H3P [P213, #198]
functional: r2SCAN+D4
energy of formation: -0.02 eV/atom

AgAlTi2 [P4/mmm, #123]
functional: r²SCAN
density: 5.77 g/cm³
energy above competing phases: 49 meV/atom
cohesive energy: 4.16 eV/atom
states at Fermi level: 0.58 per eV per atom

BaCl6Hf [P-31c, #163]
functional: r2SCAN+rVV10
calculated band gap: 4.64 eV

AlKO8Si3 [P3, #143], compare: structure
functional: RPBE
volume in RPBE: 16.08 Å³ per atom
formation energy in RPBE: -2.646 eV per atom
measured: AlKO8Si3 (sanidine, C2/m): formation enthalpy = -3959.6 kJ/mol, or -3.1568 eV/atom (298 K, calorimetry)

BaGe6 [Im-3m]
functional: r²SCAN
volume: 25.4 Å³/atom
measured: BaGe6 (Cmcm): volume = 22.73 Å³/atom (293 K, diffraction)

AlLiN4W2 [P-3m1, #164]
functional: GGA-PBE
energy of formation: -0.75 eV/atom

H2SiSr3 [Pnma, #62]
functional: r²SCAN
electronic permittivity by r2SCAN: 10.10

cubic double perovskite Ba2O6OsSc
functional: r²SCAN
volume: 13.6 Å³/atom

SrSiF6 [F-43m]
functional: DD-RSH-CAM with spin-orbit coupling
calculated excess of the least direct gap over the band gap by DD-RSH-CAM: 0.00 eV

B3MnRe2 [Cmcm, #63], spin polarisation off
functional: GGA-PBE
density: 13.43 g/cm³
cohesive energy: 6.62 eV/atom
states at Fermi level: 0.76 per eV per atom

CsNaSe [P4/nmm, #129]
functional: G0W0 from r2SCAN
calculated excess of the least direct gap over the band gap by G0W0, before the exciton: 0.11 eV

MoTi [Pm-3m, #221]
functional: r2SCAN+rVV10
volume: 15.6 Å³/atom

BeRe2Si3 [I41md, #109]
functional: r²SCAN
volume: 12.3 Å³/atom

CrLi2O3 [R3m, #160]
functional: r2SCAN+U
density: 3.74 g/cm³
energy above competing phases: 153 meV/atom

CaLa3Mn4O12 [Pm]
functional: r²SCAN
net moment: 0.75 μB/atom
measured: La0.75Ca0.25MnO3 (alloy, orthorhombic, Pnma): saturation moment per atom = 0.626 μB

LuO4Sb [P2/c, #13]
functional: r²SCAN
bulk modulus: 138 GPa

Pd2SnY6 [Immm, #71]
functional: r²SCAN
density: 5.89 g/cm³
energy above competing phases: 46 meV/atom
cohesive energy: 4.65 eV/atom
states at Fermi level: 0.74 per eV per atom

CKNO [P4mm, #99]
functional: r²SCAN
calculated least direct gap: 4.90 eV

Cs2I6Ti [P-3m1, #164]
functional: rev-vdW-DF2
energy of formation: -1.15 eV/atom

(H3O)Cs3(SO4)2·H2O [P1, #1]
functional: r²SCAN
net moment: 0.00 μB/atom

Au3CuKNa [R3m, #160]
functional: r²SCAN
density: 9.91 g/cm³
cohesive energy: 2.92 eV/atom
states at Fermi level: 0.25 per eV per atom

MnS2 [Pnnm]
functional: GGA-PBE
largest atomic moment: 1.21 μB
magnetisation: 0.00 T
size of the spin polarisation at Fermi level: 0.0 %
lead of parallel spins over the best other order: -29 meV per magnetic atom
measured: MnS2 (pyrite, Pa-3): ordered moment = 5 μB (for Mn)

KWF7 [Cmcm]
functional: r²SCAN
density: 2.95 g/cm³
cohesive energy: 4.63 eV/atom

MnPdCuGe [I-4m2]
functional: r²SCAN
calculated band gap: 0.00 eV

TaOCl3 [P42/mnm]
functional: r2SCAN+rVV10
density: 4.46 g/cm³
energy above competing phases: -15 meV/atom
cohesive energy: 5.11 eV/atom

Cl6GeNa2 [Fm-3m, #225]
functional: r2SCAN+rVV10
net moment: 0.00 μB/atom

Os3Si2Th [P6/mmm, #191]
functional: r²SCAN
volume: 16.6 Å³/atom

Au2Gd2Mg [P4/mbm, #127]
functional: r²SCAN
energy of formation: -0.75 eV/atom

B6MgTa2 [P6/mmm, #191]
functional: GGA-PBE
net moment: 0.00 μB/atom

Ti2SeS3 [P-3m1]
functional: r2SCAN+rVV10
density: 3.75 g/cm³
energy above competing phases: 4 meV/atom
cohesive energy: 5.09 eV/atom

F2Pb [P-62m, #189]
functional: HSE
calculated least direct gap: 4.45 eV
measured: F2Pb (cubic, Fm-3m): band gap = 5.0 eV

β-SiZr
functional: r²SCAN
density: 5.62 g/cm³
energy above competing phases: -103 meV/atom
cohesive energy: 6.16 eV/atom
states at Fermi level: 0.24 per eV per atom
measured: SiZr (phase not stated): density = 5.56 g/cm³ (X-ray)